AlGaN2 (P3m1) / HSEsol / calculated bandgap energy: 3.97 eV
ordered CsGeCl₁.₅Br₁.₅ (Cm, no. 8) / LDA (remark: doubtful: the gap is so narrow that the bands may be inverted) / reciprocal of the direction-averaged inverse hole effective mass: 0.029 m_0
CoNi₄Pd₅ (P6̄m2, no. 187) / LDA (VWN) / magnetic moment: 0.61 μB/atom
V3Cr3Ga2 (Pmm2) / PET-OMat-S (machine-learned potential) / lowest optical-branch frequency at the BZ center (negative for an imaginary mode): 113.3 1/cm
low cristobalite (SiO₂), strained +2.25% in shear between [110] and [001] / GGA-PBEsol / lowest optical-branch frequency at the BZ center (negative for an imaginary mode): 31.05 1/cm
InSbI6 (R3) / PET-MAD-S 1.6+D3(BJ) (machine-learned potential) / lowest optical-branch frequency at the BZ center (negative for an imaginary mode): 43.15 1/cm
SnPbGe₂ (R3m, no. 160), uniaxial strain ∥ [0001]: +1% / GGA-PBE / average volume per atom: 31.7 Å³ per atom
Cd₃TeO₆ (P2₁/c, no. 14), +2% isotropic strain within the (001) plane / PET-MAD-S 1.6 (machine-learned potential) / average volume per atom: 12.8 Å³ per atom
Cd₃In₂GeO₈ (Cm, no. 8), +0.75% isotropic strain within the (001) plane / SevenNet-0 (machine-learned potential) / E_strained − E_unstrained: 0.658 meV per atom / half-trace of the in-plane stress tensor (compression negative): 0.974 GPa
Hf₂ZrN₂ (R3̄m, no. 166) / PET-OMAD-S (machine-learned potential) / average volume per atom: 13.8 Å³ per atom
wurtzite ZnO (P63mc), at 20 GPa / GLLB-SC / calculated minimum vertical band gap: 2.451 eV [experiment: ZnO (P63mc) at ambient pressure: band gap = 3.2 eV (300 K)]
SnZnO₂ (P4mm, no. 99), at a pressure of 1.5 GPa / r2SCAN+rVV10 / (V − V0)/V0: -5.502 %
GeSSe, 2D slab, uniaxial ΔL/L0 = -1.2% along the in-plane direction orthogonal to a shortest lattice vector / PW91 / calculated bandgap energy: 0.00 eV
HfS₂, 2D slab / HSEsol / conduction band minimum below the vacuum level: 4.96 eV
GaAl3N4 (Pm), +1.2% uniaxial strain along [100] / GGA-PBEsol / average volume per atom: 10.8 Å³ per atom
ordered In₀.₇₅Ga₀.₂₅N (Cm, no. 8), -1.2% isotropic strain within the (100) plane / GGA-PBEsol / d_max from Ga to its first coordination shell: 2.013 Å / strain along the (100) plane normal: 0.841 %
La2PtAlPb2 (Imm2) / GGA-PBE / lowest optical-branch frequency at the BZ center (negative for an imaginary mode): -62.45 1/cm
Gd₂Pt₃Ga₁₀ (P4/mbm, no. 127) / PBE+U / maximum local spin moment: 6.940 Bohr magnetons
Ge₅HfN₈ (F4̄3m, no. 216) / SevenNet-0 (machine-learned potential) / lowest optical-branch frequency at the BZ center (negative for an imaginary mode): 132.6 1/cm
AlAgCu₂ (P3̄m1, no. 164) / PET-OMat-S (machine-learned potential) / c44: 32.11 GPa / Poisson's ratio (Voigt–Reuss–Hill average): 0.360 / longitudinal wave velocity of the polycrystalline aggregate: 4.502 km s⁻¹ / S-wave velocity of the polycrystalline material: 2.107 km s⁻¹ / Debye temperature derived from elastic moduli: 291.3 K
YSc₂InN₄ (Cccm, no. 66) / PET-OMAD-S (machine-learned potential) / formation energy per atom: -1.42 eV/atom
Ba₂LaAsO₆ (Fm3̄m, no. 225) / SevenNet-0 (machine-learned potential) / average volume per atom: 15.3 Å³ per atom
ordered LiBr₀.₅Cl₀.₅ (R3̄m, no. 166) / revPBE+D3(BJ) (remark: doubtful: it includes the strain energy of another functional's geometry) / energy relative to the P4/mmm ordering: -5.995 meV per atom
ordered HgS₀.₇₅Se₀.₂₅ (P3m1, no. 156) / MACE-MPA-0 (machine-learned potential) (remark: without LO-TO splitting) / maximum zone-center phonon frequency (no LO-TO splitting): 258 1/cm
MnCr2CGe (I4/mcm) / GGA-PBE / formation energy per atom: -0.04 eV/atom
Ca₃Mn₂O₇ (Cmcm, no. 63), -3.6% [001] uniaxial strain, lateral dimensions fixed / GGA-PBE / magnetic moment: 0.50 μB/atom
VPtTe₄ (P2/m, no. 10) / LDA / density of states within about 0.2 eV of the Fermi energy: 0.663 states/eV per atom / spin polarization around the Fermi energy: 47.68 % / maximum local spin moment: 1.412 Bohr magnetons
CsAgO (I4/mmm, no. 139) / PET-OMAD-S+D3(BJ) (machine-learned potential) / average volume per atom: 24.5 Å³ per atom [experiment: volume = 26.96 Å³/atom (diffraction)]
Zn3STe2 (Cm), -3% biaxial strain in the (010) plane / GGA-PBE / average volume per atom: 25.0 Å³ per atom
Ni₂Ti₂N₃F₃ (R3, no. 146) / GGA-PBEsol (remark: doubtful: it includes the strain energy of another functional's geometry) / formation energy per atom: -1.36 eV/atom
ordered W₀.₅Mo₀.₅Se₂, 2D slab / PET-MAD-S 1.6 (machine-learned potential) (remark: without LO-TO splitting) / maximum zone-center phonon frequency (no LO-TO splitting): 338 1/cm
simple cubic Ge (Pm3̄m, no. 221) / GGA-PBE (remark: doubtful: the k-mesh, or the interpolation on it, may be too coarse) / bulk modulus: 69 GPa [experiment: Ge (diamond, Fd-3m): bulk modulus = 75 GPa (300 K)]